Simulation summary

We ran revPBE+D3 on Cs3Nb2AsSe11 in Cc and found that its E_f is -0.7 eV/atom.
We ran RPBE on t-tellurium (remark: it relaxed far from the starting structure) and found that its atomic volume is 72 Å3/atom. In the lab, it shows a volume of 33.99 Å³/atom (diffraction).
When Heusler Ni2MnSn in Fm-3m is calculated with DFT-LDA, the net magnetic moment μ is 0.9 μB per atom. As measured, it has a saturation moment per atom of 1.012 μB (saturation magnetisation).
We ran r2SCAN meta-GGA on Li2MoO3(TeO3) in P21/c and found that its lattice parameter a is 5.382 Å, its b is 13.055 Å, its lattice parameter c is 8.442 Å and its β angle is 124.51 degrees.
When Ca5(BO3)3F in Cm is calculated with vdW-DF-cx, the E_f is -3.1 eV/atom.
When cadmium telluride is calculated with r²SCAN+D3 (remark: without LO-TO splitting), the highest optical phonon frequency at Γ is 140 1/cm. Experiment gives it a highest zone-centre phonon of 141 cm⁻¹ (Raman scattering).
We ran HSE06 with spin-orbit coupling on RbPb2Cl5 in P21/c (on the r2SCAN+rVV10 structure) and found that its calculated E_gap is 4.0 eV. In the lab, it shows a band gap of 4.83 eV (monoclinic).
We ran MS2 on Rh2Si in Pnma and found that its lattice parameter a is 5.334 Å, its b is 3.916 Å and its lattice parameter c is 7.435 Å. Experimentally, Rh2Si (Pnma) has a = 5.41, b = 3.93, c = 7.38 Å (X-ray diffraction, on the paper's own axes).
When Heusler Ru2HfSn in Fm-3m is calculated with HSE06+D3, the lattice parameter a is 6.308 Å.
We ran vdW-DF-cx on KI in Fm-3m and found that its longitudinal sound velocity is 2.50 km/s, its speed of sound (shear) is 1.41 km/s and its ΘD is 125 K. Experimentally, it has a longitudinal speed of sound of 2.54 km/s (rock salt, single crystal, 298 K, Hill average of single-crystal constants, ultrasonic pulse), a transverse speed of sound of 1.375 km/s (rock salt, single crystal, 300 K, Hill average of single-crystal constants, ultrasonic pulse) and a Debye temperature of 132 K (cubic).
We ran RPBE on ferruccite (sodium fluoroborate) and found that its lattice parameter a is 7.164 Å, its b is 6.628 Å and its lattice parameter c is 7.122 Å. Experiment gives it a = 6.842, b = 6.272, c = 6.795 Å (293 K, synchrotron powder XRD, on the paper's own axes).
We ran SCAN on ytterbium titanate in Fd-3m and found that its net magnetic moment μ is 0.2 μB per atom.